{"compound": "Mg2 O4 Si1", "space_group": "I-42d", "method": "DFT-r2SCAN", "average volume per atom [Å^3/atom]": 11, "observed": "Mg2 O4 Si1 (Pnma): volume = 10.37 Å³/atom (298 K, diffraction)"}
{"compound": "Al1 Os3 Si2", "space_group": "P4/mmm", "method": "DFT-r2SCAN", "average volume per atom [Å^3/atom]": 13}
{"compound": "F2 O1 Ru1", "space_group": "Pca21", "method": "r2SCAN+rVV10", "average volume per atom [Å^3/atom]": 11}
{"compound": "Ca4 In3 Zn1", "space_group": "P4/mmm", "method": "DFT-r2SCAN", "average volume per atom [Å^3/atom]": 27}
{"compound": "Cs4 Se4 Th1", "space_group": "C2/m", "method": "r2SCAN+rVV10", "average volume per atom [Å^3/atom]": 39}
{"compound": "Co4Ni5", "space_group": "I4/m", "method": "DFT-r2SCAN", "average volume per atom [Å^3/atom]": 11}
{"compound": "Cu2 In1 Mn1 S4", "space_group": "I-42m", "method": "DFT-r2SCAN", "average volume per atom [Å^3/atom]": 20}
{"compound": "K5Li2NdF10", "space_group": "Pnma", "method": "DFT-r2SCAN", "average volume per atom [Å^3/atom]": 15, "observed": "volume = 15.40 Å³/atom (diffraction)"}
{"compound": "Al1 Ru1 Zn2", "space_group": "Immm", "method": "DFT-r2SCAN", "average volume per atom [Å^3/atom]": 14}
{"compound": "Cr3RhIr2", "space_group": "Imma", "method": "DFT-r2SCAN", "average volume per atom [Å^3/atom]": 14}
{"compound": "Ir2 N1 Ti6", "space_group": "C2/m", "method": "DFT-r2SCAN", "average volume per atom [Å^3/atom]": 15}
{"compound": "La6P2SeS3", "space_group": "C2/m", "method": "r2SCAN+rVV10", "average volume per atom [Å^3/atom]": 27}
{"compound": "Cu2 Sn2 Th1", "space_group": "P4/nmm", "method": "DFT-r2SCAN", "average volume per atom [Å^3/atom]": 21}
{"compound": "Ag1 Pt2 Zr2", "space_group": "P4/mbm", "method": "DFT-r2SCAN", "average volume per atom [Å^3/atom]": 19}
{"compound": "Na5At4Cl", "space_group": "I4/mmm", "method": "r2SCAN+rVV10", "average volume per atom [Å^3/atom]": 33}
{"compound": "Br4 K6 O1", "space_group": "R-3c", "method": "r2SCAN+rVV10", "average volume per atom [Å^3/atom]": 31}
{"compound": "LiBaLaS3", "space_group": "Pnma", "method": "DFT-r2SCAN", "average volume per atom [Å^3/atom]": 24}
{"compound": "Al9 Fe3 Y2", "space_group": "Cmcm", "method": "DFT-r2SCAN", "average volume per atom [Å^3/atom]": 16}
{"compound": "quaternary Heusler FeCoRuSi", "method": "DFT-r2SCAN", "average volume per atom [Å^3/atom]": 12}
{"compound": "As6 Mn1 Ru1", "space_group": "C2/m", "method": "DFT-r2SCAN", "average volume per atom [Å^3/atom]": 20}
{"compound": "C9H8N4O2S", "space_group": "P-1", "method": "r2SCAN+rVV10", "average volume per atom [Å^3/atom]": 10, "observed": "volume = 10.30 Å³/atom (120 K, diffraction)"}
{"compound": "3R-CaGe2", "method": "DFT-r2SCAN", "average volume per atom [Å^3/atom]": 24}
{"compound": "Br6 Hg3 Pa1 Se2", "space_group": "C2/m", "method": "r2SCAN+rVV10", "average volume per atom [Å^3/atom]": 33}
{"compound": "RhIrPt2", "space_group": "P4mm", "method": "DFT-r2SCAN", "average volume per atom [Å^3/atom]": 15}